crystal  symmetry  theory  result  expt.
CGaTi₂ MAX phase  -  PBEsol  density 5.521 g/cm³; mean distance to the nearest neighbour 2.271 Å; lattice constant a 3.045 Å; lattice constant c 13.29 Å; mean distance from the Ga site to its 12 nearest neighbours 2.927 Å  a = 3.07, c = 13.52 Å (MAX phase)
LiAlTe2  I-42d  PBEsol  density 4.064 g/cm³; mean distance to the nearest neighbour 2.653 Å; lattice constant a 6.341 Å; lattice constant c 11.75 Å; mean distance from Al to its 4 nearest neighbours 2.624 Å  a = 6.351, c = 11.691 Å
antiperovskite NSbSr₃  -  PBEsol  density 4.867 g/cm³; mean distance to the nearest neighbour 2.784 Å; lattice constant a 5.143 Å; mean distance from the Sb site to its 12 nearest neighbours 3.636 Å  a = 5.173 Å (cubic antiperovskite)
NbRu₂  I4/mmm, #139  r2SCAN  density 10.79 g/cm³; mean distance to the nearest neighbour 2.626 Å; lattice constant a 2.748 Å; lattice constant c 12.03 Å; mean distance from the Nb site to its 12 nearest neighbours 2.857 Å  -
PY  Fm3̄m, #225  PBEsol  density 4.526 g/cm³; mean distance to the nearest neighbour 2.802 Å; lattice constant a 5.603 Å; mean distance from the Y site to its 6 nearest neighbours 2.802 Å  density = 4.32 g/cm³ (X-ray), a = 5.662 Å (diffraction)
Heusler AlRu₂Ti  Fm3̄m, #225  PBEsol  density 8.416 g/cm³; mean distance to the nearest neighbour 2.609 Å; lattice constant a 6.024 Å; mean distance from the Ti site to its 8 nearest neighbours 2.609 Å  -
Al₂B₆Ti  R3̄m, #166  PBEsol  density 3.649 g/cm³; mean distance to the nearest neighbour 1.939 Å; lattice constant a 5.167 Å; lattice constant c 9.843 Å; mean distance from Ti to its 12 nearest neighbours 2.378 Å; mean distance from Al to its 12 nearest neighbours 2.379 Å  -
Ti2NbB6  R-3m  PBEsol  density 5.420 g/cm³; mean distance to the nearest neighbour 1.961 Å; lattice constant a 5.276 Å; lattice constant c 9.666 Å; mean distance from Ti to its 12 nearest neighbours 2.383 Å; mean distance from Nb to its 12 nearest neighbours 2.388 Å  -